First-principles data

LiZnGa (#194); r2SCAN; formation energy per atom -0.23 eV atom⁻¹
IrTeCl (#12); r²SCAN+rVV10; net magnetic moment μ 0.00 μB per atom
pyrite-type PtP2 (Pa-3); HSE06; calculated E$_g$^dir 2.12 eV
double perovskite Cs$_2$AgInF$_6$ (#225); r2SCAN; crystal density 5.39 g/cm³; energy relative to the most stable decomposition products -24 meV/atom; E$_{coh}$ 3.83 eV atom⁻¹
sodium stannite (#19); r²SCAN+rVV10 with independent particles and HSE06's gap, where absorption reaches 1 per μm (remark: by direct transitions alone, 0.05 eV above the indirect gap); absorption onset (α = 1 μm⁻¹) 3.23 eV
W3NiP4 (R3m); r2SCAN; net magnetic moment μ 0.00 μB per atom
MgPb$_3$ (#71); r2SCAN; crystal density 9.34 g/cm³; energy relative to the most stable decomposition products 78 meV/atom; E$_{coh}$ 2.53 eV atom⁻¹; N(E$_F$) 0.51 per eV per atom
Cr$_2$CN (#187); PBEsol; ρ$_{ph}$(300 K) along the most conductive axis 5.52 uOhm cm; ratio of the largest to the smallest principal resistivity 1.44; ρ$_{ph}$(77 K) from Ziman's resistivity formula 0.13 uOhm cm; phonon-limited (1/ρ)(dρ/dT) at room temperature 0.553 % per K; Drude scattering time τ at room temperature 29.8 fs; plasma frequency (PBEsol) 4.87 eV
monoclinic InSe (C2/m); r²SCAN+rVV10; net magnetic moment μ 0.00 μB per atom
spinel MgSc2Se4 (Fd-3m); r²SCAN+rVV10; net magnetic moment μ 0.00 μB per atom
LiBaCoH$_6$ (#8); r2SCAN; net magnetic moment μ 0.00 μB per atom
rock salt silver(I) bromide; DD-RSH-CAM with spin-orbit coupling; calculated electronic band gap 2.87 eV [observed: band gap = 2.7 eV (indirect)]
NaTi2(AsO4)3 (R-3c); r2SCAN; net magnetic moment μ 0.00 μB per atom
Y$_3$Al$_2$ (#127), wavelength: 633, thickness: 10; PBEsol; plasma energy (minimum over polarisation directions) 2.13 eV; reflectivity R(λ = 633 nm) 46 %; quasi-static Q$_{LSPR}$ (−ε$_1$/ε$_2$) at 633 nm 0.14; L* colour parameter 70; CIELAB red–green component 5; b* component in CIE L*a*b* color space -1
K$_2$Pd(OH)$_6$ (#148); the Bethe-Salpeter equation (on r²SCAN's bands); Bethe-Salpeter binding energy E$_b$ of the first singlet exciton 2.132 eV; energy of the first non-dark singlet exciton relative to the lowest singlet 1404 meV; E(S$_1$) − E(T$_1$) 441.1 meV
Pb$_3$Zn$_{17}$S$_{17}$ (#156); r²SCAN, for the best-conducting or the mean polarisation (remark: above a zero of ε1 at 1.33 eV that is too damped to count); energy of the lowest-lying plasmon mode for the most conducting or the mean polarization 16.72 eV
La2IrPtI (P-6m2); r²SCAN+rVV10; formation energy per atom -1.13 eV atom⁻¹
natroaphthitalite (KNa$_3$(SO$_4$)$_2$); r²SCAN+rVV10; formation energy per atom -2.02 eV atom⁻¹
KNa$_2$BN$_2$ (#139); the Bethe-Salpeter equation (on r²SCAN's bands); Bethe-Salpeter binding energy E$_b$ of the first singlet exciton 0.839 eV; energy separation from S$_1$ to the first bright excitonic state 629 meV; E(S$_1$) − E(T$_1$) 174.7 meV
CuZn$_4$PS$_3$ (#156); r2SCAN; crystal density 4.49 g/cm³; energy relative to the most stable decomposition products 33 meV/atom; E$_{coh}$ 3.14 eV atom⁻¹
CuZn$_2$AlS$_4$ (#82), temperature: 300, bands: hse06, carriers: holes, doping: 19; AMSET (r²SCAN's bands fitted to HSE06's, with spin-orbit coupling); AMSET-predicted Seebeck coefficient α at n$_h$ = 10¹⁹ cm⁻³ and T = 300 K 380 uV/K; AMSET-calculated p-type power factor maximized over carrier concentration at room temperature 20.1 μW/(cm K²); maximum p-type thermoelectric figure of merit at room temperature (assumed κ$_L$) 0.40
RhSi$_2$P$_2$ (#15); r2SCAN; calculated electronic band gap 0.00 eV
PtRuO$_4$ (#65); r2SCAN; largest atomic magnetic moment 0.93 μB; magnetization 0.00 T; magnitude of the spin polarization at the Fermi level 0.0 %; lowest energy among non-FM spin configurations, referenced to FM -84 meV per magnetic atom
HoTa$_4$C$_5$ (#87); PBEsol, Reuss's bound at 300 K; B$_R$ (300 K, PBEsol) 288 GPa
Sc(N3)Cl2 (P-1); r²SCAN+rVV10; calculated E$_g$^dir 3.04 eV
RbYS$_2$ (#166); r²SCAN+rVV10; calculated electronic band gap 2.65 eV [observed: RbYS2 (R-3m): optical gap = 4.04 eV (at room temperature, from photoluminescence excitation spectra, on an Eu-doped single crystal)]
bismuth(III) arsenate (#31); r2SCAN; ε$_∞$ (r2SCAN) 4.31
Pd$_3$CdPbS$_2$ (#166); PBEsol; resistivity ρ at 300 K 37.0 uOhm cm
B2 zirconium mononitride; PBEsol, harmonic; lowest zone-centre optic phonon wavenumber calculated with PBEsol (negative when imaginary) 276 cm-1; ω$_{max}$(Γ) (PBEsol, no NAC) 276 cm-1; PBEsol-calculated frequency of the lowest-lying cell-doubling phonon (negative for an unstable mode) -82 cm-1; largest imaginary phonon frequency from PBEsol (shown as negative, 0 if none) -82 cm-1; upper edge of the PBEsol phonon spectrum 543 cm-1
lead(II) tellurite (#14); r²SCAN+rVV10 (remark: without LO-TO splitting); highest-frequency Γ mode without LO–TO splitting 745 cm-1
RaCO3 (Pmmn); HSE06; calculated electronic band gap 6.60 eV
SrMgSn$_2$O$_6$ (#146); r2SCAN; cell volume per atom 12.7 Å³ per atom